When CaSnBi$_{2}$ intermetallic (#123) is calculated with PET-OMAD-S (machine-learned potential), the elastic constant C44 is 19.23 GPa, the Poisson's ratio (Hill average) is 0.364, the longitudinal speed of sound in a polycrystal is 2.782 km/s, the transverse speed of sound in a polycrystal is 1.286 km/s and the elastic Debye temperature is 141.2 K.
We ran MACE-MPA-0 (machine-learned potential) on the titanium niobium boride Ti$_{3}$NbB$_{4}$ (#6) and found that its shear modulus (Hill average) is 166.7 GPa and its Young's modulus (Hill average) is 401.9 GPa.
When Li$_{4}$TiCO$_{6}$ (#5) is calculated with r²SCAN+rVV10, the hole mass (harmonic mean over directions) is 1.923 m_e.
When zincblende Si$_{0.5}$Ge$_{0.5}$ (+3.6% biaxial strain in the (110) plane) is calculated with Tersoff (force field), the volume is 22 Å³ per atom.
When α-LiFeO2-type LiInO$_{2}$ is calculated with rSCAN, the hole mass (harmonic mean over directions) is 0.968 m_e.
When the strontium niobium tin oxide Sr$_{3}$Nb$_{2}$SnO$_{9}$ (#164) is calculated with WC, the volume is 13 Å³ per atom.
When the titanium silicide TiSi (#65) (at 7.5 GPa) is calculated with GGA-PBE, the volume is 14 Å³ per atom.
We ran WC on the tin selenide Sn$_{3}$Se$_{2}$ (#11) and found that its density of states within about 0.2 eV of the Fermi level is 0.236 states/eV per atom.
We ran PET-OMat-S (machine-learned potential) on Pt$_{8}$PI (#81) (remark: doubtful: it relaxed to a cell whose proportions differ from the given one's by over 8%; without LO-TO splitting) and found that its highest zone-center phonon frequency is 302 cm⁻¹.
We ran GGA-PBEsol on gamma-Ge$_{3}$N$_{4}$ (#227) and found that its volume is 10 Å³ per atom.
When the rubidium tantalum niobium oxide Rb$_{2}$TaNbO$_{6}$ (#123) is calculated with GGA-PBE, the calculated band gap is 1.6 eV.
We ran SCAN on MoPt2-type VPt$_{2}$ and found that its density of states within about 0.2 eV of the Fermi level is 0.626 states/eV per atom and its mean Fermi velocity is 5.062 10⁵ m/s.
When the hafnium tungsten oxide HfWO$_{5}$ (#107) is calculated with GGA-PBEsol (remark: doubtful), the hole mass (harmonic mean over directions) is 1.563 m_e.
When the molybdenum arsenide MoAs (#109) is calculated with GGA-PBEsol, the volume is 16 Å³ per atom.
When 9R Li (-1% uniaxial strain along [0001]) is calculated with MEAM (force field), the volume is 21 Å³ per atom. When unstrained Li (R-3m) is measured, the volume is 21.06 Å³/atom (20 K, diffraction).
We ran PET-MAD-S 1.6 (machine-learned potential) on ordered Ta$_{0.5}$Nb$_{0.5}$C (#12) (R-3m order) and found that its volume is 11 Å³ per atom.
We ran optB88-vdW on V6CuNi (Pm-3) and found that its lowest optical phonon at the zone centre (negative if imaginary) is 147.7 cm⁻¹.
When SrGeTeS$_{6}$ (#162) is calculated with GGA-PBE, the volume is 26 Å³ per atom.
We ran GGA-PBE on Mn7OsRu8Sn8 (I4/mmm) and found that its largest spin moment on one atom is 3.460 μB.
When the hafnium zirconium titanium nitride Hf$_{2}$ZrTiN$_{4}$ (#25) is calculated with PET-MAD-S 1.6 (machine-learned potential), the lowest optical phonon at the zone centre (negative if imaginary) is 107.2 cm⁻¹.
We ran GGA-PBEsol on ordered Sc$_{0.6}$Ga$_{0.4}$N (#139) (+3% biaxial strain in the (100) plane) and found that its volume is 11 Å³ per atom.
We ran GGA-PBEsol on Sb$_{2}$GaP$_{3}$ (#44) (on the lattice of In2GaP3) and found that its mean distance to the nearest neighbour is 2.433 Å and its mean distance from the Sb site to its 4 nearest neighbours is 2.637 Å.
We ran CHGNet 0.3.0 (machine-learned potential) on Ru5Pt3Ag2 (Cmmm) (-3% uniaxial strain along [100]) and found that its volume is 15 Å³ per atom.
When the tungsten oxide WO$_{3}$ (#129) (+1.6% biaxial strain in the (001) plane) is calculated with WC (remark: without LO-TO splitting), the highest zone-center phonon frequency is 981 cm⁻¹.
We ran HSE06+D3(BJ)-ATM on the lutetium tantalum oxide LuTaO$_{4}$ (#115) and found that its calculated band gap is 3.9 eV.
When BN (P63/mmc) (-1% biaxial strain in the (0001) plane) is calculated with vdW-DF-cx, the volume is 9 Å³ per atom. In experiments on unstrained BN (P63/mmc), the volume is 9.04 Å³/atom (diffraction).
When Pb2ZrTiO6 (P4mm) is calculated with SevenNet-0 (machine-learned potential), the energy relative to the I4mm structure is -11.74 meV/atom.
We ran LDA (VWN) on Mg$_{4}$GeSiO$_{8}$ (#216) and found that its calculated smallest direct gap is 3.885 eV.
We ran PBE+U on Zr$_{2}$TiSiO$_{8}$ (#119) and found that its calculated smallest direct gap is 3.723 eV.
When ordered Hf$_{0.25}$Zr$_{0.75}$O$_{2}$ (#115) (+2% uniaxial strain along [110], other dimensions held) is calculated with GGA-PBEsol, the energy relative to the unstrained cell is 6.009 meV/atom and the uniaxial stress, positive in tension is 9.140 GPa.
When the lead strontium titanium oxide PbSrTi$_{2}$O$_{6}$ (#25) (on the lattice of BaSrTi2O6) is calculated with r²SCAN+rVV10, the calculated smallest direct gap is 2.499 eV.
When ordered Ga$_{0.5}$Al$_{1.5}$O$_{3}$ (#146) (+3% uniaxial strain along [0001]) is calculated with PW91, the calculated smallest direct gap is 4.674 eV. In the lab, Ga0.5Al1.5O3 (alloy, R-3c) shows a band gap of 7.88 eV (film, XPS energy-loss onset).